PBEsol+SOC gives Heusler Co2MnSi (-2% biaxial strain in the (111) plane) a density of states within about 0.2 eV of the Fermi energy of 0.303 states/eV per atom, a largest on-site spin moment of 2.907 Bohr magnetons and a largest absolute orbital contribution to an atom's magnetic moment of 0.026 Bohr magnetons. As measured, unstrained Co2MnSi (L21, Fm-3m) has an ordered moment of 3.6 μB (for Mn).
GGA-PBEsol gives GaV6Ta4Si in P-3m1, trigonal a density of states within about 0.4 eV of the Fermi energy of 1.005 states/eV per atom.
HSE predicts that GaIr in P6_3/mmc, hexagonal has a calculated energy gap of 0.0 eV.
r²SCAN predicts that Nb9Ti in P4/mmm, tetragonal has a D_calc of 8.203 g/cm^3, an avg. NN distance rNN of 2.845 Å, an a-axis length of 3.300 Å, a unit cell dimension c of 16.43 Å and an average Ti-site bond length (8 nearest neighbors) of 2.863 Å.
HSE gives Nb3KRb2O9 in P3m1, trigonal (at 6 GPa) an average volume per atom of 13 Å³ per atom.
GGA-PBEsol predicts that KLiCrO4 in I-4 (-1% biaxial strain in the (001) plane) has an average volume per atom of 17 Å³ per atom. When unstrained KLiCrO4 (Pna21) is measured, the volume is 15.01 Å³/atom (diffraction).
MACE-MPA-0 (machine-learned potential) predicts that Ba4PBiSe in I4mm, tetragonal (remark: without LO-TO splitting) has a highest Γ-point phonon frequency of 197 cm⁻¹.
HSE gives Sn2PbTe3 in P-3m1, trigonal a formation enthalpy of -0.3 eV/atom.
HSE predicts that CuPbSbTe3 in P2_1/m, monoclinic has an average volume per atom of 30 Å³ per atom.
TM gives SnF3Br in Pmmn (remark: doubtful: it includes the strain energy of another functional's geometry) a formation enthalpy of -2.0 eV/atom.
r²SCAN+D3(BJ) predicts that C18H12F4 in P-1, triclinic (+2% uniaxial strain along [010]) (remark: doubtful) has a directionally averaged hole effective mass (harmonic mean) of 0.571 mₑ.
WC gives NiMoTi2 in P4/mmm, tetragonal (on the lattice of Ti2MoPd) a calculated energy gap of 0.0 eV.